DFT results

- PdNi3Cs4Cl12 (space group Im-3m): r2SCAN+U+rVV10 net spin moment 0.00 Bohr magnetons per atom
- B3O4Cl (space group C2): r2SCAN+rVV10 compression modulus 28 GPa
- IrTbGe2 (space group Immm): r2SCAN atomic volume 19.0 Å³/atom [experiment: volume 18.68 Å³/atom (diffraction)]
- Li3TaO4 (space group P2/c): evGW0 computed band gap E_g 7.60 eV [experiment: Li3TaO4 (alloy, Fm-3m): band gap 4.65 eV]
- TmYb2NbO6 (space group P21/c): PBE (remark: 4f moments left out) net spin moment 0.00 Bohr magnetons per atom
- Pt3CoKO8 (space group R-3m): r2SCAN G 30 GPa, tensile modulus 76 GPa
- MnCaO3 (space group Imma): r2SCAN+U largest local moment 2.52 μB, saturation magnetization 0.00 T, energy of the lowest non-ferromagnetic order relative to the ferromagnetic state -30.3 meV per magnetic atom [experiment: MnCaO3 (perovskite, Pnma): ordered moment 2.7 μB (for Mn, 97% of Mn as Mn4+)]
- HfPrAs (space group P4/nmm): r2SCAN+rVV10 (remark: 4f moments left out; the magnetic order is undecided) net spin moment 0.13 Bohr magnetons per atom
- PbSrF6 (space group P42/mcm): r2SCAN atomic volume 15.5 Å³/atom [experiment: PbSrF6 (P42/mmc): volume 15.20 Å³/atom (diffraction)]
- L12 MnNi3 (space group Pm-3m): PET-OMATPES scaled to r2SCAN, in a cluster expansion on structures that the potential relaxed and DFT didn't order–disorder transition temperature from an MLIP-based cluster expansion scaled to DFT 2410 K, T for full site disorder (MLIP-based CE, DFT-scaled) 2460 K, antisite concentration at 1000 K from a DFT-scaled cluster expansion of a machine-learned potential 0.1 %, ordering energy from an MLIP-based cluster expansion, scaled to DFT 117 meV atom⁻¹
- MnVAs2 (space group Pmc21): r2SCAN atomic volume 16.5 Å³/atom
- GaTcGe (space group I4mm): r2SCAN mass density 9.29 g/cm^3, E_coh per atom 4.58 eV per atom
- CuFeO5As (space group C2/c): a study of an altermagnet's splitting in HSE06 (with r2SCAN+rVV10's k-mesh correction) average altermagnetic spin splitting (HSE06) 0.093 eV
- Ru2NaAs2 (space group I4/mmm), non-spin-polarized: r2SCAN G 39 GPa, tensile modulus 100 GPa
- ZrCa2Br6 (space group P21/m): r2SCAN+rVV10 (remark: the magnetic order is undecided) net spin moment 0.00 Bohr magnetons per atom
- Sr2OTe (space group P4/nmm): DD-r2SCANH with spin-orbit coupling computed band gap E_g 3.31 eV
- (HS2O7)(N2S3) (space group P-1): r2SCAN+D4 net spin moment 0.00 Bohr magnetons per atom
- CuCs4O4 (space group C2/m): PBE net spin moment 0.11 Bohr magnetons per atom
- ordered Cs0.375Rb0.25Na0.375Br (space group Pmmm): r2SCAN+rVV10 atomic volume 36.2 Å³/atom
- NOCl3 (space group P21/m): HSE06 computed band gap E_g 2.93 eV
- ordered GeSe0.5S0.5 (space group P63mc): r2SCAN+rVV10 atomic volume 22.4 Å³/atom
- Nd2N (space group R-3m): optB86b-vdW (remark: 4f moments left out) net spin moment 0.23 Bohr magnetons per atom
- Cu3Li4S4 (space group P3m1): r2SCAN atomic volume 16.6 Å³/atom
- VO (space group P63/mmc): r2SCAN+U atomic volume 10.0 Å³/atom [experiment: VO (Fm-3m): volume 8.57 Å³/atom (diffraction)]